crystal & symmetry & case & theory & remark & result & experiment \\
\hline
Na5MoNO4 & Cmcm & As substituting for N, 1 in 4 & DFT (LDA) & doubtful: it includes the strain energy of another functional's geometry & substitution energy 1.4 eV & - \\
Co$_2$Fe$_3$ & P4/mmm & (110) surface plane, 7.9-Å-thick slab & DFT-HSE06 & - & net magnetic moment 2.6 μB/atom & - \\
Cd$_4$Hg$_2$S$_5$Te & C222 & neutral Te-on-S antisite ($\mathrm{Te_{S}}$) (site 1 of 3), cell size N$_{atoms}$ = 24 & MVS & - & computed widest gap near the Fermi level 1.396 eV; computed gap between filled and empty levels 1.396 eV & - \\
Ta4W2Mo3 & P-3m1 & - & DFT-r2SCAN & - & density of states within about 0.4 eV of the Fermi level 0.602 states/eV per atom & - \\
Au2SnBi & P-6m2 & (11-20) surface, 8.9 Å film & PET-OMAD-S (machine-learned potential) & - & surface energy 0.6 J/m2 & - \\
La$_2$NiO$_6$Ru & P2$_1$/c & - & DFT-PBEsol & - & volume 12 Å³/atom & volume 12.28 Å³/atom (diffraction) \\
W (tungsten) & Pm$\bar{3}$n & substitutional Cu ($\mathrm{Cu_{W}}$) (12-fold site), substitution level 1/32 & DFT-r2SCAN & - & substitution energy 1.1 eV & - \\
NiPt$_5$ & Cmmm & (010) surface plane, 17.4-Å-thick slab & DFT-HSE06 & - & net magnetic moment 0.4 μB/atom & - \\
B$_2$MnO$_6$Ti & R$\bar{3}$ & Al dopant on a B site ($\mathrm{Al_{B}}$), 7.14% Al-doped & DFT (LDA) & - & net spin moment of the cell 35 μB; largest spin moment on one atom 4.417 μB & - \\
AlMo$_2$N$_4$W & P3m1 & (11$\bar{2}$0) surface plane, 4.4-Å-thick slab & r2SCAN+SOC & doubtful: a missing or small moment may come from starting with too little spin, or none & computed band gap 0.0 eV & - \\
Sc$_2$C (discandium carbide) & P$\bar{3}$m1 & Pb dopant on a Sc site ($\mathrm{Pb_{Sc}}$), substitution level 1/18 & DFT-r2SCAN & - & density of states within about 0.4 eV of the Fermi level 0.681 states/eV per atom & - \\
PSi$_2$Te$_3$Y$_6$ & C2/m & neutral C at an interstitial site ($\mathrm{C_{i}}$), cell size N$_{atoms}$ = 36 & DFT-r2SCAN & - & density of states within about 0.4 eV of the Fermi level 0.221 states/eV per atom & - \\
SrCl4 & P-1 & (100) surface, 10.2 Å film & PBEsol+D3(BJ) & doubtful: it includes the strain energy of another functional's geometry & surface energy 0.3 J/m2 & - \\
Sc$_6$Se$_5$Si & - & thin (010)-oriented layer, approximately 12 Å thick, {110} in cubic notation, with yttrium replacing the outermost scandium & DFT-HSE06 & - & computed band gap 0.0 eV & - \\
zinc blende silicon carbide & - & Cu dopant on a Si site ($\mathrm{Cu_{Si}}$), substitution level 1/27 & DFT-PBEsol & - & substitution energy 5.0 eV & - \\
C$_3$Nb$_2$VW & R3m & (11$\bar{2}$0) surface plane, 7.7-Å-thick slab & r2SCAN+SOC & - & density of states within about 0.2 eV of the Fermi level 0.475 states/eV per atom & - \\